Simulation summary

WPd<sub>2</sub>Au (R-3m) was studied in PET-MAD-S 1.6 (machine-learned potential) (remark: without LO-TO splitting), where its highest optical phonon frequency at Γ equals 205 cm^-1.
Within PBEsol, Ba3V2O8 (R-3m) (+1% uniaxial strain along [1-100]) is found to have a strong optical absorption onset E<sub>onset</sub> at 10 μm⁻¹ of 3.945 eV, a reflectivity at 589 nm of 15.04 %, a refractive index n (λ = 589 nm) of 2.267, an imaginary refractive index (589 nm) of 0.000, a refractive index n (λ = 193 nm) of 2.497 and an imaginary refractive index (193 nm) of 1.090.
Sn8GePb7 (P-4) (at 1 GPa) was studied in r²SCAN, where its cell length a equals 6.625 Å, its c equals 13.27 Å, its crystal density equals 7.051 g/cm3, its average nearest-neighbor distance ⟨d<sub>NN</sub>⟩ equals 2.825 Å, its shortest Pb–neighbor distance in the first coordination shell equals 2.758 Å and its d<sub>max</sub> from Pb to its first coordination shell equals 2.955 Å.
Within PET-MAD-S 1.6+D3(BJ) (machine-learned potential), K<sub>2</sub>CaH<sub>4</sub> (I4/mmm) is found to have an elastic stiffness constant C<sub>44</sub> of 14.73 GPa, a Hill-averaged Poisson ratio of 0.175, a polycrystalline longitudinal sound velocity of 5.321 km/s, a S-wave velocity of the polycrystalline material of 3.341 km/s and a Debye temperature (elastic) of 409.4 K.
Within r²SCAN, Mo<sub>6</sub>Ru<sub>7</sub> (R-3m) is found to have an E<sub>f</sub> of 0.16 eV atom⁻¹.
Within PBEsol, Mg3BN3 (P4/mmm) (+0.75% biaxial strain in the (100) plane) (remark: doubtful: the gap is so narrow that the bands may be crossed or inverted) is found to have a theoretical band-gap energy of 0.14 eV.
Within PBEsol, Hf6Co4Cu5Au (Amm2) (at 8 GPa) is found to have a density of states within about 0.4 eV of the Fermi energy of 0.714 states/eV per atom.
SnSiO<sub>4</sub> (R3m) was studied in r²SCAN (remark: doubtful: the cells may differ in a second way, such as a distortion that only some of them made, so their differences needn't come from the stated change), where its cell volume per atom equals 18.4 Å³/atom.
Within WC, PbGeAs<sub>2</sub> (I-42d) is found to have an E<sub>f</sub> of 0.10 eV atom⁻¹.
Cd<sub>5</sub>PbS<sub>3</sub>Se<sub>3</sub> (P3m1) was studied in SevenNet-l3i5 (machine-learned potential), where its E<sub>f</sub> equals -0.58 eV atom⁻¹.
SrCaIrAuIn4 (P1) (-1% biaxial strain in the (001) plane) was studied in r²SCAN, where its density of states within about 0.4 eV of the Fermi energy equals 0.430 states/eV per atom, its strain energy per atom equals 1.385 meV per atom and its average in-plane stress (σ<sub>xx</sub> + σ<sub>yy</sub>)/2 (tensile > 0) equals -0.927 GPa.
Within r²SCAN, V<sub>4</sub>C<sub>2</sub>AsSe (P-6m2) is found to have a cell volume per atom of 12.0 Å³/atom.
PdNi<sub>2</sub>AuIn<sub>2</sub> (Cmmm) was studied in vdW-DF-C09 (remark: doubtful: it includes the strain energy of another functional's geometry), where its E<sub>f</sub> equals -0.03 eV atom⁻¹.
Sc<sub>2</sub>Hf<sub>6</sub>AsP<sub>3</sub> (Amm2) was studied in WC, where its density of states within about 0.4 eV of the Fermi energy equals 0.633 states/eV per atom.
C<sub>6</sub>Al<sub>2</sub>Cl<sub>10</sub>N<sub>2</sub>Te<sub>4</sub> (P-1) was studied in HSE06+D3(BJ), where its theoretical smallest valence-to-conduction band gap at the same k-point equals 1.024 eV and its harmonic average of the effective mass of holes over crystal directions equals 1.943 m_e.
Within PBEsol, NaCl-type LiBr (remark: without LO-TO splitting) is found to have a highest optical phonon frequency at Γ of 181 cm^-1. As measured, LiBr (Fm-3m) has a highest zone-centre phonon of 170 cm⁻¹ (film, far-infrared transmission).
Within PBEsol, CaFeTeO<sub>6</sub> (P312) (spins parallel) is found to have a largest local spin magnetic moment μ<sub>spin</sub> of 1.680 Bohr magnetons.
Ac<sub>2</sub>SiBr<sub>2</sub> (P-3m1) was studied in rev-vdW-DF2, where its elastic stiffness constant C<sub>33</sub> equals 21.58 GPa, its elastic stiffness constant C<sub>44</sub> equals 13.70 GPa and its Hill-averaged Poisson ratio equals 0.257.
InGa<sub>2</sub>B<sub>2</sub>Bi<sub>5</sub> (R3m) was studied in MACE-MPA-0 (machine-learned potential) (remark: without LO-TO splitting), where its highest optical phonon frequency at Γ equals 435 cm^-1.
KRb3Li4Te4 (I4mm, no. 107) (biaxially strained by -1.5% in the (001) plane) was studied in HSE06, where its theoretical band-gap energy equals 3.11 eV.
Sr<sub>2</sub>IrPt<sub>3</sub>In<sub>4</sub> (P-4m2) (at 3 GPa) was studied in HSE06, where its density of states within about 0.2 eV of the Fermi energy equals 0.377 states/eV per atom.
Mg<sub>3</sub>Cd<sub>2</sub>ZnTe<sub>6</sub> (P3m1) was studied in HSE06, where its theoretical smallest valence-to-conduction band gap at the same k-point equals 1.928 eV and its harmonic average of the effective mass of holes over crystal directions equals 0.399 m_e.
CuCo (Pmma) was studied in PBEsol, where its E<sub>f</sub> equals 0.17 eV atom⁻¹.
MgAl<sub>10</sub>O<sub>16</sub> (R3m) (+0.8% uniaxial strain along [1-100]) was studied in rigid-ion Morse (force field), where its cell volume per atom equals 9.0 Å³/atom.